Calculated properties

Calculations on a neutral palladium vacancy (V_Pd) in SnZn2Pd4Ge (No. 123) (32-atom cell, chemical potentials of the pure elements) with r2SCAN yield a formation enthalpy of 0.9 eV.
Calculations on neutral sulfur on the selenium site (S_Se) (site 5 of 5) in Zn4Be2SSe5 (No. 156) (48-atom cell, chemical potentials of the pure elements) with AM05 (remark: doubtful: it includes the strain energy of another functional's geometry) yield a formation enthalpy of 0.0 eV.
Calculations on ReSSe (No. 119) with AK13 yield a calculated largest E_g near the Fermi energy of 0.889 eV and a calculated E_gap (HOMO-LUMO) of 0.889 eV. In experiments on ReSSe (alloy, P-1), the optical gap is 1.39 eV (exciton peak in optical absorption).
With LDA, we obtain for a neutral Ni vacancy in Zr2Pd3NiAl2 (P3m1) (32-atom cell) a density of electronic states g(E) within roughly 0.4 eV on either side of the Fermi level of 0.643 states/eV per atom.
Calculations on Cu4La2As3 (No. 119) with PBEsol yield a volume of 19 Å3/atom.
Calculations on a neutral Pd-on-V antisite in V3Pd4 (P6/mmm) (28-atom cell) with r2SCAN yield an average outward displacement of the defect's nearest neighbors of 0.059 Å and a largest displacement of a host atom of 0.071 Å.
With PBEsol, we obtain for the (001) surface of CaRuO3 (Pnma) (10.6 Å film) a magnetic moment of 0.1 μ_B/atom.
With PET-MAD-S 1.6+D3(BJ) (machine-learned potential), we obtain for Al2InGaSe2S2 (Cm) a Voigt–Reuss–Hill shear modulus of 14.63 GPa, a VRH-averaged elastic modulus E of 36.43 GPa, a highest phonon frequency at q = 0 for the cell used in the calculation of 420.3 cm-1 and a VRH Poisson's ratio of 0.245.
Calculations on Cs3Ag2Cl3Br2 (I4/mmm) with LDA yield a calculated band gap E_g of 1.7 eV.
Calculations on a neutral Cl vacancy in a sheet of ZrCl (36-atom cell, Zr-rich) with HSE06 (remark: doubtful: it includes the strain energy of another functional's geometry) yield a formation enthalpy of 1.0 eV.
Calculations on Ga3VTi4 (No. 140) with r2SCAN (remark: doubtful) yield an a-axis lattice constant of 10.04 Å, a c of 5.003 Å, a crystal density of 5.949 g/cm³, a mean distance to the closest neighbouring atom of 2.605 Å and a minimum atomic pair distance r_min of 2.501 Å.
With HISS, we obtain for the (1 0 0) facet of HfCoFeSi2 (No. 119) (3.8-Å-thick slab) (remark: doubtful) a calculated band gap E_g of 0.3 eV.